Computed values

formula  space group  system  theory  remark  computed band gap E<sub>g</sub> [eV]  experiment
MoWO6  P4mm  1 + 1 superlattice  LDA  doubtful: the gap is so narrow that the bands may be crossed or inverted  0.13  -
Ga4PAsBiSb  Cm  2 + 2 superlattice  PBEsol  -  0.00  -
potassium silver tantalum oxide (KAgTa<sub>2</sub>O<sub>6</sub>)  P4/mmm  superlattice with 2/2 periodicity  r²SCAN  -  2.42  -
Al<sub>2</sub>SeS  -  2D sheet, bilayer, one layer rotated by 180°, Se directly above S  r2SCAN+D4  -  2.13  -
RuPtNi2Si2Ge2  P1  2 + 2 superlattice  PBEsol  -  0.00  -
InGaSeTe  -  2D sheet, bilayer, parallel stacking, Se above a hollow site  HSE06@PBE  -  1.63  -
cesium potassium platinum carbide (CsKPtC<sub>2</sub>)  P2/m  superlattice with 1/1 periodicity  PBE  -  0.76  -
SnS<sub>2</sub> (stannic sulfide)  -  2D sheet, bilayer, 0° twist, S over deeper-lying S  LDA  -  1.41  -
TiNbCrN3  P-3m1  -  HSE06  -  0.00  -
Pt-Ag compound PtAg<sub>4</sub>  R-3m  -  LAK  -  0.00  -
Pb<sub>2</sub>SiGeC<sub>4</sub>  P3m1  superlattice with 1/1 periodicity  PBEsol  -  0.49  -
scandium indium gallium oxide (ScInGa<sub>2</sub>O<sub>6</sub>)  P-3m1  superlattice with 1/1 periodicity  HSE06  -  4.03  -
Ca<sub>2</sub>TeSe  P4/mmm  superlattice with 1/1 periodicity  GW (G₀W₀@PBEsol)  -  2.98  -
sodium gallium aluminum oxide (Na<sub>2</sub>GaAlO<sub>4</sub>)  P-3m1  -  GW (G₀W₀@PBE)  -  2.51  -
Ga<sub>2</sub>SeS  -  2D sheet, bilayer, parallel stacking, S above a hollow site  r2SCAN+rVV10  -  2.06  -
TaNbS<sub>2</sub>F<sub>4</sub>  P4/mmm  superlattice with 1/1 periodicity  PBEsol  -  0.00  -
InTe  -  sheet  HSE06  -  2.35  -
tetragonal InGaAl2P4  P-4m2  SL with (m, n) = (2, 2)  HSE06@PBE  -  2.28  -
SrCa  P4/mmm  1 + 1 superlattice  HSE06  -  0.00  -
indium sodium oxide (InNaO)  P4/mmm  -  LDA  -  0.00  -
zinc tin selenide (ZnSnSe<sub>2</sub>)  Pm  -  HSE06@PBE  -  0.59  -
SnSSe  -  sheet, two layers, parallel, S over S  LDA  -  0.68  -
BiSbTe<sub>3</sub>  -  2D sheet, two monolayers stacked with a 180° twist, tellurium above deeper-lying tellurium  HSEsol  -  0.74  -
WMoSe<sub>2</sub>S<sub>2</sub>  P3m1  superlattice with 2/2 periodicity  GW (G₀W₀@PBEsol)  -  1.08  WMoSe2S2 (alloy, P63/mmc): optical gap 1.74 eV (nanostructure, UV-Vis absorbance)